We ran PBE+D3 on a (11-20)-oriented ordered Mg0.5Zn0.5Te surface [P3m1] (t_film = 4.4 Å) and found that its ionization potential (IP) is 5.76 eV.

We ran PBE+D3(BJ) on Cu2GaBSe4 [I-4] and found that its formation enthalpy is -0.27 eV per atom.

We ran r²SCAN+D3(BJ) on zinc-blende ZnS and found that its V/N is 19.1 Å³ per atom. In experiments on it, the volume is 19.09 Å³/atom (diffraction).

When a sheet of InGaSe2 [P-3m1] (4 layers) is calculated with PBE0@PBE, the ionization potential (IP) is 6.09 eV.